Formula & Symmetry & System & Theory & Remark & Result & measured \\
\hline
In$_3$Ga$_2$P$_2$Sb$_3$ & C2, monoclinic & -1.6% (010) biaxial strain & HSE & - & calculated band gap 0.9 eV & - \\
PbCd$_3$S$_2$Te$_2$ & P3m1, trigonal & in the HgCd$_3$S$_2$Te$_2$ lattice & MACE-MPA-0 (machine-learned potential) & without LO-TO splitting & highest phonon wavenumber at q = 0 (without LO–TO splitting) 240 cm-1 & - \\
Ti4ZnInN2 & P-6m2 & -3% uniaxial strain along [1-100] & BLYP & - & N(E) within ~0.2 eV of E$_F$ 0.505 states/eV per atom & - \\
SrCaGe$_2$Se$_4$ & P2/m, monoclinic & -1.2% (001) biaxial strain & r2SCAN+rVV10 & - & volume 25 Å3/atom & - \\
In2Ga3Sb5 & R3m & - & r²SCAN & - & volume 31 Å3/atom & - \\
gallium antimonide-I & - & at 3 GPa & GGA-PBEsol & - & Voigt–Reuss–Hill shear modulus 33.01 GPa; Young's modulus (Voigt–Reuss–Hill average) 84.98 GPa; elastic stiffness coefficient c$_{11}$ 96.60 GPa; elastic stiffness coefficient c$_{12}$ 51.63 GPa; elastic stiffness coefficient c$_{44}$ 42.69 GPa & GaSb (F-43m) at ambient pressure: shear modulus = 34.2 GPa (isotropic average of measured elastic constants), C12 = 40.4 GPa (single crystal, 298 K, adiabatic); GaSb (zinc blende, F-43m) at ambient pressure: C11 = 88.38 GPa (300 K), C44 = 43.2 GPa (300 K); GaSb (zincblende, F-43m) at ambient pressure: Young's modulus = 88 GPa (isotropic polycrystal average) \\
HFeO$_2$ & P1, triclinic & - & rVV10 & - & magnetization M 0.0 μ_B/atom & - \\
rock-salt yttrium nitride & - & -3% axial strain in the [001] direction & r²SCAN & - & calculated band gap 0.4 eV & unstrained YN (Fm-3m): band gap = 1.5 eV \\
PtCu & P4mm & - & GGA-PBEsol & - & phonon-limited basal-plane resistivity at 300 K 6.270 micro-ohm cm; c-axis electron-phonon resistivity at 300 K 9.667 micro-ohm cm; electron-phonon interaction constant lambda 0.342; electron mean free path at 300 K 14.12 nm & - \\
skippenite (Bi$_2$Se$_2$Te) & R-3m, rhombohedral & - & LDA & - & volume 29 Å3/atom & volume = 29.43 Å³/atom (diffraction) \\
BaPtZn & P-6m2, hexagonal & - & PET-MAD-S 1.6 (machine-learned potential) & without LO-TO splitting & highest phonon wavenumber at q = 0 (without LO–TO splitting) 173 cm-1 & - \\
Ga$_2$AlB$_2$N$_5$ & R3m, rhombohedral & - & r2SCAN+rVV10+SOC & - & ΔH$_f$ -0.8 eV/atom & - \\
SiGe & P4$_3$22, tetragonal & +1.2% axial strain in the [001] direction & WC & - & volume 22 Å3/atom & - \\
Rb$_2$MgCdF$_6$ & Fm-3m, cubic & - & SevenNet-l3i5 (machine-learned potential) & - & bulk elastic modulus 61 GPa & - \\
NiPbO3 & R3c & - & r²SCAN & doubtful: the cells may be in different spin or electronic states, so their differences needn't come from the stated change & lowest optical-branch frequency at the BZ center (negative for an imaginary mode) 67.12 cm-1 & - \\
RuPt$_2$Al$_4$ & R-3m, rhombohedral & - & r2SCAN+SOC & - & N(E) within ~0.2 eV of E$_F$ 0.260 states/eV per atom & - \\
Ca3PbF8 & Pm-3m & +1.6% biaxial strain in the (001) plane & r²SCAN & - & calculated band gap 5.4 eV & - \\
NaSr2InI2Br4 & P1 & at 2 GPa & GGA-PBEsol & without LO-TO splitting & highest phonon wavenumber at q = 0 (without LO–TO splitting) 185 cm-1 & - \\
sulfur dioxide & Aea2, orthorhombic & at 2 GPa & LDA & without LO-TO splitting & highest phonon wavenumber at q = 0 (without LO–TO splitting) 1219 cm-1 & SO2 (Aea2) at ambient pressure: highest zone-centre phonon = 1322 cm⁻¹ (infrared absorption) \\
BaSrCa$_2$N$_8$ & P2, monoclinic & - & HSE & - & volume 15 Å3/atom & - \\
GaAl$_2$N$_3$ & I4/mmm, tetragonal & - & PET-MAD-S 1.6 (machine-learned potential) & without LO-TO splitting & highest phonon wavenumber at q = 0 (without LO–TO splitting) 717 cm-1 & - \\
Pd$_4$Ni & C2/m, monoclinic & - & LDA & - & N(E) within ~0.4 eV of E$_F$ 1.603 states/eV per atom; spin polarisation of the electronic states near the Fermi level -29.12 %; highest spin moment of any atom 0.844 μ_B & - \\
Cd$_5$S$_3$Se$_2$ & I-4m2, tetragonal & under uniaxial strain of +2% in the [001] direction, other dimensions fixed & HSE & - & average nearest-neighbour interatomic distance 2.602 Å; shortest center-to-vertex distance in the Cd coordination polyhedron 2.575 Å; distance from cadmium to the furthest atom in its first coordination sphere 2.664 Å & - \\
TaNb$_6$In & Pm-3, cubic & - & SevenNet-0 (machine-learned potential) & - & Voigt–Reuss–Hill shear modulus 50.47 GPa; Young's modulus (Voigt–Reuss–Hill average) 136.9 GPa; elastic stiffness coefficient c$_{11}$ 242.3 GPa; elastic stiffness coefficient c$_{12}$ 117.7 GPa; elastic stiffness coefficient c$_{44}$ 43.81 GPa; Poisson's ratio from the Hill-averaged bulk and shear moduli 0.357 & - \\